tetragonal yttrium oxytelluride [I4/mmm] by MACE-MPA-0 (machine-learned potential) -> volume per atom 19.3 Å3/atom
hexagonal Ba4Fe3F14 [P-62m] by PBE+U -> volume per atom 16.3 Å3/atom
SnO2 [P-3m1] by PET-OMat-S+D3(BJ) (machine-learned potential) -> volume per atom 13.7 Å3/atom; vs measured: SnO2 (P42/mnm): volume = 11.97 Å³/atom (diffraction)
bcc niobium, +2% biaxial strain in the (001) plane by GGA-PBEsol -> volume per atom 17.8 Å3/atom; vs measured: unstrained Nb (Im-3m): volume = 18.07 Å³/atom (diffraction)
rhombohedral barium titanate by WC -> volume per atom 12.8 Å3/atom; vs measured: volume = 12.83 Å³/atom (diffraction)
GeSi2O6 [C2], -2.4% uniaxial strain along [001] by GGA-PBE -> volume per atom 13.5 Å3/atom
monoclinic WMo5 [P2/m], -1% uniaxial strain along [100] by PET-OMat-S (machine-learned potential) -> volume per atom 15.8 Å3/atom
NaLaZr2O6 [P4/mmm], at 4 GPa by LDA -> volume per atom 13.2 Å3/atom
orthorhombic nickel germanide, +0.75% biaxial strain in the (001) plane by PET-OMAD-S (machine-learned potential) -> volume per atom 13.2 Å3/atom; vs measured: unstrained NiGe (Pnma): volume = 13.40 Å³/atom (diffraction)
WS3 [P-421m] by GGA-PBE -> volume per atom 38.5 Å3/atom
monoclinic Ti3Si3N8 [Pm] by GGA-PBE -> volume per atom 12.3 Å3/atom
Ni6SbS2 [I4mm] by MACE-MPA-0 (machine-learned potential) -> volume per atom 13.4 Å3/atom
tetragonal Ti3Ga [P4/mmm] by r²SCAN -> volume per atom 16.5 Å3/atom; vs measured: Ti3Ga (P63/mmc): volume = 16.54 Å³/atom (diffraction)
LiOH [P4/nmm], +1% biaxial strain in the (001) plane by r2SCAN+D4 -> volume per atom 8.6 Å3/atom; vs measured: unstrained LiOH (P4/nmm): volume = 9.08 Å³/atom (diffraction)
hexagonal RuPt [P-6m2], at 6 GPa by PET-MAD-S 1.6 (machine-learned potential) -> volume per atom 14.1 Å3/atom
wurtzite aluminum nitride [P6_3mc] by revPBE -> volume per atom 10.8 Å3/atom; vs measured: volume = 10.43 Å³/atom (diffraction)
FeB-type titanium monosilicide, -1% uniaxial strain along [010] by PET-OMat-S (machine-learned potential) -> volume per atom 14.9 Å3/atom
orthorhombic FeCo3B2 [Fmm2] by SevenNet-l3i5 (machine-learned potential) -> volume per atom 8.8 Å3/atom
alpha-germanium by GGA-PBE -> volume per atom 24.0 Å3/atom; vs measured: volume = 22.63 Å³/atom (diffraction)
SiGe [P63/mmc] by r²SCAN -> volume per atom 17.8 Å3/atom
monoclinic ordered In0.2Ga0.4Al0.4N [Cm] by r²SCAN -> volume per atom 11.7 Å3/atom
tetragonal Ba2TiSnO6 [P4/mmm], at 4 GPa by PET-MAD-S 1.6+D3(BJ) (machine-learned potential) -> volume per atom 13.0 Å3/atom
cubic LiMn2S4 [Fd-3m] by GGA-PBE -> volume per atom 17.0 Å3/atom
rhombohedral ordered CdS0.5Te0.5 [R3m], at 0.5 GPa by Stillinger-Weber (force field) -> volume per atom 28.8 Å3/atom
zinc-blende GaSb [F-43m] by PET-MAD-S 1.6+D3(BJ) (machine-learned potential) -> volume per atom 28.4 Å3/atom
AgNbO3 [Cmcm] by MACE-MPA-0 (machine-learned potential) -> volume per atom 12.6 Å3/atom; vs measured: AgNbO3 (Pbcm): volume = 12.15 Å³/atom (292 K, diffraction)
Mg3ZnO4 [Imma] by SevenNet-l3i5 (machine-learned potential) -> volume per atom 9.8 Å3/atom
hexagonal ordered Ta0.5Nb0.5C [P-6m2] by PET-OMAD-S (machine-learned potential) -> volume per atom 12.9 Å3/atom
cubic FeCuIr4Se8 [F-43m] by GGA-PBE (remark: not the ground state) -> volume per atom 20.4 Å3/atom
SnSi3O8 [Fmm2] by SevenNet-0 (machine-learned potential) -> volume per atom 20.3 Å3/atom
NbMoN2 [P-3m1], +1% biaxial strain in the (0001) plane by GGA-PBEsol -> volume per atom 10.3 Å3/atom
Ta [Im-3m] by RPBE -> volume per atom 18.6 Å3/atom; vs measured: volume = 18.06 Å³/atom (diffraction)